KSbTe2 (P4mm) by B3LYP → theoretical min. direct gap 1.071 eV
MgPb5 (P-62m) by HSE06 hybrid DFT → minimum optical phonon frequency ω_min at the Γ point (imaginary modes negative) 15.51 1/cm
Sr2Ca2AsS2Cl (Imm2) by r2SCAN meta-GGA → ΔEf -2.2 eV per atom
Ti2TaIr (P4_2/mmc) by DFT-LDA → ΔEf -0.6 eV per atom
ScGaAl2N4 (Cmmm), -1.5% uniaxial strain parallel to [100] by GLLB-SC → theoretical energy band gap 4.1 eV
CdIn2S4 (cadmium indium sulfide) (I-42m), applied [001]–[100] shear of +4.5% by PET-MAD-S 1.6 (machine-learned potential) → strain energy 3.355 meV atom⁻¹, tangential stress 0.931 GPa
MnCu2SnTe3Se (Cm) by PBEsol+DMFT → largest local d moment surviving at long times in the paramagnet 4.350 Bohr magnetons, largest instantaneous d-shell moment m_inst 4.401 Bohr magnetons
YMg2Si2 (C2/m) by HSE03 → theoretical energy band gap 0.0 eV
Pt2Cu5Ni (I4/mmm), (100)-plane biaxial strain: +2%, cell clamped out of plane by PET-OMAD-S (machine-learned potential) (remark: without LO-TO splitting) → ω_max(Γ) 237 1/cm
rock salt lead sulfide, +1% uniaxial strain parallel to [110] by HSE06 hybrid DFT (remark: without LO-TO splitting) → ω_max(Γ) 39 1/cm [measured: unstrained PbS (Fm-3m): highest zone-centre phonon 65.04 cm⁻¹ (300 K, zone-centre TO phonon)]
Hf2Zr4B3C (C2) by PET-OMAD-S (machine-learned potential) → VRH shear modulus G 70.62 GPa, polycrystalline Young's modulus (Hill) 177.4 GPa, maximum phonon frequency at Γ (simulation cell) 556.9 1/cm, HfZr2C2–HfZr2B2 mixing energy (Immm endmembers as reference) 5.086 meV atom⁻¹, Voigt-Reuss-Hill Poisson ratio ν_VRH 0.256, polycrystalline longitudinal sound velocity 5.251 km s⁻¹
BaSrZn3O5 (Amm2) by DFT (PBEsol) → cell volume per atom 15 A^3/atom
TiCu3 (Pmmn) by SG4 → cell volume per atom 12 A^3/atom
LaMo5 (P4/mmm) by PET-OMat-S (machine-learned potential) → ΔEf 0.3 eV per atom
InTiAl2Sb4 (I-4) by vdW-DF2 → ΔEf -0.2 eV per atom
MgGa2GeN4 (I-42m), -1.5% uniaxial strain along [001], other dimensions held by HSE06 hybrid DFT → nearest-neighbor distance averaged over all atoms 1.901 angstrom, minimum first-shell coordination distance d_min of Mg 2.049 angstrom, largest Mg–ligand distance in the first coordination shell 2.049 angstrom
In3GaAs2Sb2 (C2/m) by DFT (PBEsol) → ΔEf 0.0 eV per atom
VWIrAu (Pmmm) by MS0 → electronic density of states near the Fermi level (within about 0.2 eV) 0.562 states/eV per atom, average band velocity magnitude at EF 4.417 10⁵ m/s
HfScAu8Zn2 (P-1) by DFT (PBEsol) → ΔEf -0.5 eV per atom
Y2Pd4AlGa3 (Amm2) by r2SCAN meta-GGA → ΔEf -0.8 eV per atom
LaMo2Si2C (P4/mmm) by PET-OMAD-S (machine-learned potential) → cell volume per atom 16 A^3/atom
TiRhGa (P6_3/mmc) by r2SCAN meta-GGA → ρ 8.419 g/cc, nearest-neighbor distance averaged over all atoms 2.558 angstrom, a-axis lattice constant 4.377 angstrom, c-axis length 5.242 angstrom, average of the 11 shortest interatomic distances from the Ga site 2.719 angstrom
KNa2Sb (Fm-3m) by DFT (PBEsol) → ΔEf -0.4 eV per atom
CuSn (P6/mmm) by SOGGA → cell volume per atom 18 A^3/atom [measured: CuSn (P63/mmc): volume 19.33 Å³/atom (diffraction)]